Computed values

Calculations on fluorite HfO2 with PET-OMat-S (machine-learned potential) yield a volume of 10.9 Å³ per atom. When it is measured, the volume is 11.15 Å³/atom (diffraction).
Calculations on monoclinic ZrMoO5 (space group Pm) ((010) in-plane biaxial strain of +1%) with GGA-PBEsol yield a volume of 13.8 Å³ per atom.
With GFN1-xTB (tight binding), we obtain for AlB3N3P (space group Pmm2) a volume of 11.7 Å³ per atom.
Calculations on CdHgS2 (space group Cm) with GGA-PBEsol yield a volume of 25.2 Å³ per atom.
Calculations on tetragonal FeMn3PtNi3 (space group P-4m2) with PET-OMat-S (machine-learned potential) yield a volume of 12.3 Å³ per atom.
Calculations on Sr2TiNbO6 (space group P4/mmm) with GGA-PBEsol yield a volume of 12.4 Å³ per atom.
Calculations on tetragonal MgZn2O3 (space group I-4m2) with GGA-PBEsol yield a volume of 11.8 Å³ per atom.
Calculations on orthorhombic GaBN2 (space group Pmm2) with DFT-LDA yield a volume of 10.9 Å³ per atom.
With GGA-PBEsol, we obtain for monoclinic In2GeSnO7 (space group Cm) a volume of 13.8 Å³ per atom.
Calculations on Si4GeSn3 (space group Cmm2) with PET-OMAD-S (machine-learned potential) yield a volume of 25.3 Å³ per atom.
Calculations on Zr2InC MAX phase (space group P63/mmc) (-2% uniaxial strain along [0001]) with GGA-PBEsol yield a volume of 17.7 Å³ per atom.
With GGA-PBEsol, we obtain for tetragonal GaBP2 (space group P-4m2) ((001) in-plane biaxial strain of -1%) a volume of 15.3 Å³ per atom.
Calculations on 2D layered Cs3Sb2I9 with PET-OMat-S (machine-learned potential) yield a volume of 49.6 Å³ per atom. In the lab, Cs3Sb2I9 (P-3m1) shows a volume of 46.04 Å³/atom (diffraction).
With PET-OMat-S (machine-learned potential), we obtain for monoclinic Ge5C7 (space group Cm) (at 6 gigapascals) a volume of 12.0 Å³ per atom.
Calculations on C40 VSi2 (space group P6422) (uniaxially strained by -2.4% along [11-20]) with r²SCAN yield a volume of 12.3 Å³ per atom. Experiment gives unstrained VSi2 (P6422) a volume of 12.82 Å³/atom (diffraction).
With DFT-LDA, we obtain for SiGe (space group Pmma) a volume of 20.9 Å³ per atom.